Calculated properties

Crystal  Space group  System  Method  Remark  Result  experiment
Mg2CdZnO4  No. 160  (11-20)-oriented surface, thickness t = 4.7 Å  PBE  -  surface energy γ 1.3 J/m2  -
Ga2Al2SbAs3  No. 160  (11-20)-oriented surface, thickness t = 4.1 Å  PBE  -  computed band gap 1.7 eV  -
orthorhombic lithium magnesium nitride  -  neutral Mg(Li) defect, vs. pure elements, 24 atoms/cell  PBEsol  -  E_form 1.7 eV  -
indium nitride (InN)  No. 216  (110)-oriented surface, thickness t = 14.1 Å  PET-OMAD-S (machine-learned potential)  -  surface energy γ 1.4 J/m2  -
minrecordite (CaZnC2O6)  -  Al(C) defect, 1 of 8 replaced  MACE-MPA-0 (machine-learned potential)  -  substitution energy E_sub -0.8 eV  -
L12 MgAg3  -  (111)-oriented surface, thickness t = 9.4 Å  PBEsol  doubtful  vacuum work function 4.4 eV  -
rutile-type zirconia  -  -  r²SCAN  -  cell parameter a 4.868 angstrom; cell parameter along the c axis 3.257 angstrom  -
Al6P3As2Sb  No. 5  (100)-oriented surface, thickness t = 6.0 Å  PBEsol  -  avg. NN distance rNN 2.392 angstrom; slab thickness d between the centres of the outermost atoms 4.574 angstrom; shortest nearest-neighbor distance 2.340 angstrom  -
Ti2TaGe3  P2/c  -  PET-OMat-S (machine-learned potential)  -  max. Γ phonon freq. (computed cell) 332.2 1/cm  -
Hf2SSe3  Pm  sheet, 1 layer  HSE06@PBE  -  computed band gap 1.5 eV  bulk Hf2SSe3 (alloy, P-3m1): band gap 1.35 eV (300 K, optical absorption edge)
Ge2SiN4  Pm  -  LDA  -  computed width of the largest electronic gap close to EF 2.846 eV; computed occupied-unoccupied gap 2.846 eV  -
Sc2InN3  No. 12  neutral V(N) defect (site 2 of 4), calculated in a cell of 24 atoms  PBEsol  -  average outward movement of the atoms coordinating the defect site 0.006 angstrom; largest host-atom relaxation distance 0.220 angstrom  -
alpha-tantalum hemicarbide  No. 164  neutral V(Ta) defect, 27-atom cell, C-rich growth conditions  r2SCAN+rVV10  doubtful: it includes the strain energy of another functional's geometry  E_form 4.4 eV  -
SiC3  Cm  -  PBEsol  -  computed band gap 1.2 eV  -
1T-HfS2  P-3m1  sheet, 2 layers  r2SCAN+D3(BJ)  -  electron effective mass 0.46 m_0  -
carbon (C)  No. 69  -  rVV10  -  atomic volume 9 A^3/atom  volume 8.74 Å³/atom (diffraction)